Task: estimate the GGA-PBEsol result for monoclinic Pb₂Hf₂ZrO₈ (C2/m, no. 12).
Answer: cell volume per atom 15.5 A^3/atom

Task: estimate the HSE06+D3(BJ) result for triclinic C₆H₉N₅Pd (P-1, no. 2).
Answer: cell volume per atom 9.8 A^3/atom
When it is measured, the volume is 10.02 Å³/atom (150 K, diffraction).